{"formula": "Sc2CO", "sg": "R-3m", "xc": "GGA-PBEsol", "remark": "doubtful", "N(E) within ~0.2 eV of EF [states/eV per atom]": 0.088}
{"formula": "Co2ZrSi2", "sg": "I4/mmm", "case": "+2% isotropic strain within the (001) plane", "xc": "GGA-PBEsol", "N(E) within ~0.2 eV of EF [states/eV per atom]": 0.610, "strain-induced change in total energy [meV atom⁻¹]": 11.24, "half-trace of the in-plane stress tensor (compression negative) [GPa]": 6.296}
{"formula": "Ti2VMoN4", "sg": "Cm", "case": "+1.2% biaxial strain in the (010) plane", "xc": "GGA-PBE", "N(E) within ~0.2 eV of EF [states/eV per atom]": 0.474, "strain-induced change in total energy [meV atom⁻¹]": 4.032, "half-trace of the in-plane stress tensor (compression negative) [GPa]": 5.763}
{"formula": "Ni2AgInSb", "sg": "P3m1", "xc": "GGA-PBEsol", "N(E) within ~0.2 eV of EF [states/eV per atom]": 0.357}
{"formula": "CdSnSeTe", "sg": "P3m1", "xc": "GGA-PBEsol", "N(E) within ~0.2 eV of EF [states/eV per atom]": 0.059}
{"formula": "monostrontium ruthenate", "sg": "I4/mcm", "case": "-1% isotropic strain within the (001) plane", "xc": "GGA-PBE", "N(E) within ~0.2 eV of EF [states/eV per atom]": 0.427, "spin polarisation of the electronic states near the Fermi level [%]": -33.33, "largest atomic spin magnetic moment [μ_B]": 1.324, "strain-induced change in total energy [meV atom⁻¹]": 2.230, "half-trace of the in-plane stress tensor (compression negative) [GPa]": -2.892, "lab value": "unstrained SrRuO3 (Pnma): ordered moment = 1.4 μB (for Ru, neutron powder diffraction)"}
{"formula": "Ga2Ta3", "sg": "P4/mbm", "xc": "GGA-PBEsol", "N(E) within ~0.2 eV of EF [states/eV per atom]": 0.309}
{"formula": "NaLiMn2S4", "sg": "Pmm2", "case": "+1% isotropic strain within the (001) plane", "xc": "AM05", "remark": "not the ground state", "N(E) within ~0.2 eV of EF [states/eV per atom]": 0.444, "spin polarisation of the electronic states near the Fermi level [%]": 70.42, "largest atomic spin magnetic moment [μ_B]": 3.814}
{"formula": "Sc2InHf2N5", "sg": "R-3m", "case": "at 12 GPa", "xc": "GGA-PBEsol", "N(E) within ~0.2 eV of EF [states/eV per atom]": 0.051}
{"formula": "Mg3Cu3P4", "sg": "P-43m", "xc": "GGA-PBE", "N(E) within ~0.2 eV of EF [states/eV per atom]": 0.539}
{"formula": "Ru3Co2Cu", "sg": "Pm", "xc": "GGA-PBE", "N(E) within ~0.2 eV of EF [states/eV per atom]": 1.302, "spin polarisation of the electronic states near the Fermi level [%]": -18.60, "largest atomic spin magnetic moment [μ_B]": 1.396}
{"formula": "TaMoTe4", "sg": "P-6m2", "xc": "rev-vdW-DF2", "N(E) within ~0.2 eV of EF [states/eV per atom]": 0.555}